Calculations on In2AsSb (space group P3m1) with HSE03 yield a calculated band gap of 0.00 eV. Experiment gives InAs0.50Sb0.50 (alloy, zinc blende, F-43m) a band gap of 0.11 eV (film, 5 K, magneto-infrared transmission). Calculations on WMoSe2Te2 (space group P3m1) with hybrid DFT (HSE06) yield a calculated band gap of 0.83 eV. With hybrid DFT (HSE06), we obtain for CaSc2Ge2 (space group P4mm) (lattice fixed to that of CaSc2Si2) a calculated band gap of 0.73 eV. With hybrid DFT (HSE06), we obtain for phoenicochroite (CrPb2O5) (ε_[100] = -0.8%, uniaxial) a calculated band gap of 2.60 eV. In experiments on CrPb2O5 (C2/m), the band gap is 2.4 eV (film, spectral photoconductivity). Calculations on K2CuSb (space group Cmcm) with PBE0 yield a calculated band gap of 2.35 eV. Calculations on KBiSn2O6 (space group Pmm2) with RPBE yield a calculated band gap of 1.06 eV. With r²SCAN0, we obtain for Ba4SrZr5O15 (space group Cmmm) a calculated band gap of 5.81 eV. With DFT-LDA, we obtain for ordered In0.5Al0.5N (space group Pmc21) (+2.4% biaxial strain parallel to (001)) a calculated band gap of 1.45 eV. Measurements on In0.5Al0.5N (alloy, wurtzite, P63mc) find an optical gap of 2.56 eV (film, sputtered on sapphire, degenerate n-type 10^20-10^21 cm-3, Burstein-Moss shifted).